Computed values

Compound, Symmetry, System, Method, Remark, Result, expt.
La₂OC₂N₄, C2/c, -, HSE06, -, calculated electronic band gap 4.56 eV, -
barium carbide, C2/c, -, "r²SCAN with the gap of HSE06, with independent particles", -, film k at 248 nm 0.31; 248 nm refractive index (RI) of the film 2.26, -
ZrNb3, Immm, -, r2SCAN, -, bulk modulus K 144 GPa, -
Bi₂SiSe₄ (10-14) surface, R3m, -, r²SCAN+rVV10, may be polar, γ_surf 0.41 J m⁻², -
Cu₂AgPS₄ (213) surface, I-4, -, r2SCAN, -, γ_surf 0.38 J m⁻², -
AlKTe₂, I4/mcm, -, r2SCAN, -, E_form -0.96 eV/atom, -
iron disilicide, Cmce, -, r2SCAN, -, "lattice contribution to the thermal conductivity along a at room temperature (Boltzmann transport, r2SCAN functional) 26.55 W/m-K; κ_lat,b (300 K, BTE, r2SCAN) 26.92 W/m-K; c-axis lattice thermal conductivity at room temperature from the Boltzmann transport equation with r2SCAN 27.21 W/m-K; Λ_50 at room temperature (phonon BTE, r2SCAN) 53.9 nm; mean κ_lat at room temperature with no phonon–isotope scattering (r2SCAN phonon BTE) 27.81 W/m-K; four-phonon (4ph) share of scattering among the phonons responsible for heat transport at room temperature from the Peierls–Boltzmann equation in r2SCAN 3.0 %", "thermal conductivity = 4 W/(m K) (β, 300 K, lattice part, n-type), thermal conductivity = 12.2 W/(m K) (polycrystal, 293 K)"
ScAgSe₂, P-3m1, -, Boltzmann equation in r²SCAN, -, "mean relative phonon linewidth at room temperature (BTE, r2SCAN) 8.70 %", -
Ga₂CoY (131) surface, Cmmm, -, r²SCAN+rVV10, -, γ_surf 1.55 J m⁻², -
AlSiP₃, Pnma, -, r²SCANh, -, mean atomic volume 17.7 Å^3/atom, volume = 17.61 Å³/atom (diffraction)
CNAS (NbAl₃Ca₃Si₂O₁₄), -, (21-31) surface plane, r2SCAN, -, γ_surf 1.37 J m⁻², -
Si₃P₄, I-42m, -, r2SCAN, -, electronic part of the relative permittivity at the r²SCAN level 10.98, -
WNbTa₃, I4mm, -, r2SCAN, -, shear modulus of elasticity 56 GPa; Young's modulus 154 GPa, -
GaInAg₂Se₄, I-4, -, "HSE06 with spin-orbit coupling where it matters, at 300 K", -, "m*_DOS,e (HSE06) 0.11 mₑ", -
H-lanthanum borate, P2₁/m, -, HSE06, -, calculated electronic band gap 6.23 eV, -
AlZnSbTe, R3m, -, r²SCAN's bands fitted to HSE06's (with spin-orbit coupling), -, E_g of the adopted band structure in HSE06 with spin-orbit interaction 1.81 eV, -